Calculated properties

1. LuSi (space group I41/amd): DFT-PBE atomic volume 20.0 Å3/atom
2. Hf3B6H (space group R3), spin polarisation off: DFT-r2SCAN atomic volume 9.2 Å3/atom
3. intermetallic Au2MnAl (space group Fm-3m): DFT-r2SCAN atomic volume 16.1 Å3/atom
4. Rh7B3 (rhodium boride) (space group P63mc): DFT-r2SCAN atomic volume 11.6 Å3/atom
5. TlInBr4Cl2 (space group C2): r²SCAN+rVV10 atomic volume 30.3 Å3/atom
6. HfGeO4 (space group I41/amd): DFT-r2SCAN atomic volume 11.6 Å3/atom [experiment: HfGeO4 (I41/a): volume 10.34 Å³/atom (diffraction)]
7. NiPdBi2 (space group P-3m1): DFT-r2SCAN atomic volume 20.9 Å3/atom
8. MgHg2CdS4 (space group P-4m2): DFT-r2SCAN atomic volume 25.0 Å3/atom
9. Sr2MnFeO6 (strontium manganese iron oxide) (space group Fm-3m): DFT-r2SCAN atomic volume 11.2 Å3/atom
10. beta-cadmium uranate: DFT-r2SCAN atomic volume 14.2 Å3/atom [experiment: volume 14.09 Å³/atom (diffraction)]
11. PbSbO2I (space group I4mm): rev-vdW-DF2 atomic volume 21.5 Å3/atom
12. Zn6S5 (zinc sulfide) (space group I-4m2): DFT-r2SCAN atomic volume 20.9 Å3/atom
13. Tl7Se2Br3 (space group P21/m): DFT-r2SCAN atomic volume 35.2 Å3/atom
14. BaPd2As2 (space group P4/mmm): DFT-r2SCAN atomic volume 22.3 Å3/atom
15. K2CdO2 (potassium cadmium oxide) (space group I4/mmm): DFT-r2SCAN atomic volume 21.2 Å3/atom [experiment: K2CdO2 (Pbcn): volume 19.20 Å³/atom (diffraction)]
16. Sr3AlP3 (strontium aluminum phosphide) (space group Cmce): DFT-r2SCAN atomic volume 26.8 Å3/atom